DFT results

Crystal  Symmetry  System  observed  Method  Result
Hf2TaVC4  I4/mmm  -  -  rMS-RPBEl  mean density of states in a window of roughly ±0.2 eV centred on EF 0.394 states/eV per atom
CaCdAl8O14  C2  ε_[010] = +1.5%, uniaxial  -  HSE  calculated bandgap 5.11 eV
ScAlO2Cl2  Pmm2  -  -  rVV10  average volume per atom 16.9 Å³/atom
ZrVC  C2/m  same cell size and shape as ZrTiC  -  DFT-LDA  mean density of states in a window of roughly ±0.2 eV centred on EF 0.870 states/eV per atom
antifluorite Li2Te  Fm-3m  (001) biaxial strain, ε∥ = -1.5%, ε⊥ = 0  -  r²SCAN+D3(BJ)  frequency of the lowest Γ-point optical mode (negative values denote imaginary frequencies) 280.8 cm⁻¹; mean high-frequency relative permittivity 4.648; polarization-averaged long-wavelength refractive index 2.156; linear birefringence (e-ray index minus o-ray index) 0.007
hexagonal VB2  -  -  volume 7.93 Å³/atom (295 K, diffraction)  r²SCAN  average volume per atom 7.8 Å³/atom
L12 NbRu3  Pm-3m  (111) biaxial strain, ε = -2.4%  -  PET-OMat-S (machine-learned potential)  average volume per atom 14.4 Å³/atom
Cs2NaZnF6  Fm-3m  at p = 4 GPa  -  r²SCAN  average volume per atom 15.3 Å³/atom